Computed values

Task: estimate the r2SCAN meta-GGA result for tetragonal Ag₂Ca₂F₂SeTe (P4mm, #99).
Answer: lowest optical phonon at the zone centre (negative if imaginary) 44.78 cm⁻¹

Task: estimate the HSE06 hybrid DFT result for TaMoW6 (P4/mmm).
Answer: calculated band gap 0.00 eV

Q: What does DFT (PBEsol) give for orthorhombic TaTiW (Amm2, #38)?
A: The longitudinal speed of sound in a polycrystal is 4.645 km/s, the transverse speed of sound in a polycrystal is 2.281 km/s and the elastic Debye temperature is 300.1 K.

Task: estimate the r2SCAN meta-GGA result for SrCaPt2Ga2 (P-3m1).
Answer: formation energy -0.92 eV per atom

Q: What does r2SCAN meta-GGA give for ZnHfSiO5 (C2/c)?
A: The volume is 12.9 Å³ per atom.

Task: estimate the BEEF-vdW result for orthorhombic CoCrCuS₄ (P222, #16).
Answer: density of states within about 0.4 eV of the Fermi level 0.467 states/eV per atom, spin polarisation near the Fermi level -73.51 %, highest zone-centre vibration of the computed cell 458.6 cm⁻¹ and largest spin moment on one atom 1.638 μB

Q: What does BEEF-vdW give for MgNi3Sc4 (Im-3m)?
A: The calculated band gap is 0.00 eV.

Task: estimate the RPA@r2SCAN result for wurtzite BAs (P63mc).
Answer: formation energy -0.15 eV per atom

Task: estimate the GLLB-SC result for tetragonal O₂TeY₂ (I4/mmm, #139) (+0.8% uniaxial strain along [100]).
Answer: calculated smallest direct gap 3.433 eV

Q: What does DFT (PBEsol) give for tetragonal AuSnSrZn₂ (I4mm, #107)?
A: The density of states within about 0.2 eV of the Fermi level is 0.366 states/eV per atom.

Task: estimate the PET-OMAD-S (machine-learned potential) result for HfTi2Ir9 (P-3m1).
Answer: shear modulus (Hill average) 166.9 GPa, Young's modulus (Hill average) 418.2 GPa, highest zone-centre vibration of the computed cell 242.3 cm⁻¹, energy of mixing from TiIr3 and HfIr3 in the Pm-3m structure 8.846 meV/atom, Poisson's ratio (Hill average) 0.252 and longitudinal speed of sound in a polycrystal 5.118 km/s

Q: What does DFT (PBEsol) give for MoPtNi2 (Pmm2)?
A: The Poisson's ratio (Hill average) is 0.352, the longitudinal speed of sound in a polycrystal is 5.342 km/s, the transverse speed of sound in a polycrystal is 2.551 km/s and the elastic Debye temperature is 366.1 K.

Task: estimate the r2SCAN+D3(BJ) result for orthorhombic HgO.
Answer: lattice constant a 6.641 Å, lattice constant b 5.530 Å, lattice constant c 3.541 Å and density 11.06 g/cm³
As measured, it has a = 6.612, b = 5.52, c = 3.521 Å (on the paper's own axes) and a density of 11.1 g/cm³ (montroydite).

Q: What does PET-MAD-S 1.6 (machine-learned potential) give for rhombohedral CdPb₃S₄ (R3̄m, #166)?
A: The lowest optical phonon at the zone centre (negative if imaginary) is 36.73 cm⁻¹.

Task: estimate the PBE0 result for trigonal HfS₂Se₄Zr₂ (P3m1, #156).
Answer: calculated band gap 1.62 eV

Task: estimate the LAK result for orthorhombic BeCd₄SeTe₄ (Imm2, #44).
Answer: calculated band gap 1.48 eV

Task: estimate the OFR2 result for Zr6CoIn2 (P-62m).
Answer: density of states within about 0.2 eV of the Fermi level 1.293 states/eV per atom

Q: What does DFT-LDA give for tetragonal ordered In₀.₂Al₀.₈Sb (I4̄, #82) (remark: doubtful)?
A: The mean electron effective mass is 0.16 electron masses.

Q: What does r2SCAN meta-GGA give for VTaC2 (R-3m) (on the lattice of HfTaC2)?
A: The mean distance to the nearest neighbour is 2.266 Å and the mean distance from the V site to its 6 nearest neighbours is 2.260 Å.

Task: estimate the evGW0@r2SCAN result for monoclinic Ag₂Ga₂SSeTe₂ (C2, #5) (+1% biaxial strain in the (001) plane).
Answer: calculated band gap 1.37 eV

Q: What does PET-OMat-S (machine-learned potential) give for rhombohedral AlBGa₂P₄ (R3m, #160) (-2.25% biaxial strain in the (11-20) plane)?
A: The energy relative to the unstrained cell is 11.88 meV/atom and the mean in-plane stress, positive in tension is -4.609 GPa.

Task: estimate the r2SCAN+rVV10 result for 1T-NbTe₂ (+2.25% uniaxial strain along [11-20]).
Answer: volume 27.4 Å³ per atom
Experiment gives unstrained NbTe2 (C2/m) a volume of 26.20 Å³/atom (diffraction).

Task: estimate the HSE06 hybrid DFT result for orthorhombic CN₂NbTi₂ (Amm2, #38).
Answer: density of states within about 0.2 eV of the Fermi level 0.398 states/eV per atom

Q: What does HSE06 hybrid DFT give for tetragonal Ag₂LiS₄Sb (I4̄, #82) (-1% uniaxial strain along [110]) (remark: without LO-TO splitting)?
A: The highest zone-center phonon frequency is 369 cm⁻¹.